A neutral Se vacancy (site 2 of 6) in Pb6SnSSe6 in Cm (42-atom cell) was studied in HSE06 hybrid DFT, where its calculated largest gap near EF equals 0.487 eV and its calculated energy gap between occupied and unoccupied states equals 0.487 eV. Within r2SCAN+D3(BJ)-ATM, Be substituting for Mg (4-fold site) in Mg3Nb6O11 in P-3m1 (1 in 9) is found to have a calculated largest gap near EF of 0.497 eV and a calculated energy gap between occupied and unoccupied states of 0.497 eV. Within GW (G0W0 from r2SCAN), GaAl3P4 in #38 is found to have a calculated largest gap near EF of 2.353 eV and a calculated energy gap between occupied and unoccupied states of 2.353 eV. Within r2SCAN meta-GGA, a substitutional Zn impurity at the Ga site in Cu2Ga2SeTe3 in #5 (1 in 8) is found to have a calculated largest gap near EF of 0.708 eV and a calculated energy gap between occupied and unoccupied states of 0.000 eV. A substitutional Bi impurity at the Cd site (site 1 of 2) in CdHgSSe in #6 (1 in 8) was studied in DFT-LDA, where its calculated largest gap near EF equals 0.294 eV and its calculated energy gap between occupied and unoccupied states equals 0.000 eV. In2B5N7 in #8 was studied in GW (G0W0 from r2SCAN), where its calculated largest gap near EF equals 1.480 eV and its calculated energy gap between occupied and unoccupied states equals 1.480 eV. Within HSE06+D3(BJ), TeOSe in P21/m is found to have a calculated largest gap near EF of 1.931 eV and a calculated energy gap between occupied and unoccupied states of 1.931 eV. zinkosite (ZnSO4) was studied in SCAN0, where its calculated largest gap near EF equals 7.369 eV and its calculated energy gap between occupied and unoccupied states equals 7.369 eV. Within HSE06 hybrid DFT, Al6NAsSb4 in #5 is found to have a calculated largest gap near EF of 0.339 eV and a calculated energy gap between occupied and unoccupied states of 0.339 eV. Experimentally, undoped YTaO4 (C2/c) has a band gap of 5.0 eV (transmittance). A substitutional Mo impurity at the Y site in M-type YTaO4 (1 in 8) was studied in r2SCANh, where its calculated largest gap near EF equals 3.003 eV, its calculated energy gap between occupied and unoccupied states equals 3.003 eV, its total spin magnetic moment of the cell equals 3 Bohr magnetons and its largest on-site spin moment equals 1.954 Bohr magnetons. Pb substituting for Si (site 2 of 2) in SnSiGe2 in C222 (16.7% Pb) was studied in DD-RSH-CAM (remark: doubtful: the k-mesh, or the interpolation on it, may be too coarse), where its calculated largest gap near EF equals 0.421 eV and its calculated energy gap between occupied and unoccupied states equals 0.421 eV. Within HSE12, Rb2Ag2GeS4 in #15 is found to have a calculated largest gap near EF of 3.453 eV and a calculated energy gap between occupied and unoccupied states of 3.453 eV.